MS2 gives the (11-20) surface plane of aluminum oxide (R-3) (9.7 Å film) an electron affinity of 3.48 eV. When Al2O3 (amorphous) is measured, the electron affinity is 3 eV.
PET-OMat-S (machine-learned potential) predicts that ordered CdSnAs₁.₅P₀.₅ (C2) has an energy of formation of -0.12 eV/atom.
MEAM (force field) gives the (001) surface plane of CuCo (P2/m) (12.1 Å film) a surface energy of 1.41 J/m2.
DFT-LDA predicts that S substituting for N (next to 2 Mo and 4 Ti) in Ti4MoN5 (C2/m) (1 in 15) (remark: doubtful: it includes the strain energy of another functional's geometry) has a substitution energy of 2.81 eV.
HSE06@PBE predicts that rhombohedral boron nitride has a calculated band gap of 5.42 eV. Measurements on it find an optical gap of 5.95 eV (3-layer polytype, 8 K, micro-photoluminescence).
GGA-PBE gives a substitutional Ag atom in gold (Cmcm) (under +0.8% of biaxial strain in the (11-20) plane, 3.12% Ag) a lattice constant a of 2.883 Å, a lattice constant b of 5.101 Å, a lattice constant c of 4.912 Å, a mean distance from the doped site to its 12 nearest neighbours of 2.942 Å and a change in volume per atom of 0.427 %.
GGA-PBEsol predicts that a neutral Ba vacancy in BaSrTiO4 (I4mm) (35-atom cell) has a mean outward shift of the defect site's first shell of neighbours of 0.089 Å and a largest shift of a host atom of 0.139 Å.
DFT-LDA predicts that a neutral P vacancy (next to 1 Al, 2 Ga and 1 In) in AlGaInP₃ (Cm) (under +1.6% of biaxial strain in the (100) plane (on the ordered crystal's own axes), 36-atom cell, from the pure elements) (remark: doubtful: it includes the strain energy of another functional's geometry) has a defect formation energy of 3.44 eV.
PET-MAD-S 1.6 (machine-learned potential) gives beta-bismuth fluoride (remark: doubtful: it relaxed to a cell whose proportions differ from the given one's by over 8%) a volume of 13.8 Å³/atom. When BiF3 (Fm-3m) is measured, the volume is 12.09 Å³/atom (295 K, diffraction).
PBE+D3(BJ) gives S substituting for Se (site 3 of 4) in HfSn3Se8 (P2/m) (1 in 16) a lattice constant a of 6.032 Å, a lattice constant b of 3.792 Å, a lattice constant c of 13.24 Å, a mean distance from the doped site to its 3 nearest neighbours of 2.610 Å and a change in volume per atom of -0.695 %.
PET-OMat-S (machine-learned potential) gives FeCoB2 (Pmn21) a bulk modulus of 276 GPa.
DFT-LDA gives a film, in (110) orientation, of silicon dioxide (about 12 Å thick) an ionization energy of 8.27 eV.